Simulation summary

## Ta$_{4}$N$_{5}$ (I4/m, No. 87), under biaxial strain of +2% in the (110) plane
DFT-PBEsol results
volume: 11 Å^3/atom

## ordered Cd$_{0.5}$Zn$_{0.5}$WO$_{4}$ (P2, No. 3), ε_[010] = +1.5%, uniaxial
PET-OMat-S (machine-learned potential) results
volume: 13 Å^3/atom

## ScAlO3 (R3c), -1% uniaxial strain along [1-100]
DFT-PBEsol results
volume: 10 Å^3/atom
experiment: unstrained ScAlO3 (Pnma): volume = 9.30 Å³/atom (293 K, diffraction)

## stishovite (silicon dioxide)
WC results
volume: 8 Å^3/atom
experiment: volume = 7.77 Å³/atom (300 K, diffraction)

## ordered CdMnSe$_{0.5}$Te$_{1.5}$ (P3m1, No. 156), ε_[1$\bar{1}$00] = +1%, uniaxial
DFT-PBE results
volume: 26 Å^3/atom

## Ca2Cd6SiGe (P4mm)
DFT-PBEsol results
volume: 23 Å^3/atom

## Ti3C2Ge (P63/mmc)
PET-OMAD-S (machine-learned potential) results
volume: 12 Å^3/atom

## Sr$_{2}$HfSnO$_{6}$ (P4/m, No. 83), at a pressure of 8 GPa
RPBE results
volume: 14 Å^3/atom

## AgAlS2 (P3m1)
PET-MAD-S 1.6 (machine-learned potential) results
volume: 18 Å^3/atom
experiment: volume = 18.14 Å³/atom (diffraction)

## MnCo$_{3}$ (Pm$\bar{3}$m, No. 221)
DFT-PBEsol results
remark: not the ground state; doubtful
volume: 10 Å^3/atom

## ordered MgSe$_{0.75}$Te$_{0.25}$ (Cm, No. 8), under biaxial strain of -3% in the (001) plane
PET-MAD-S 1.6 (machine-learned potential) results
volume: 27 Å^3/atom

## LaRh$_{2}$Ge$_{2}$ (I4/mmm, No. 139)
DFT-PBEsol results
volume: 18 Å^3/atom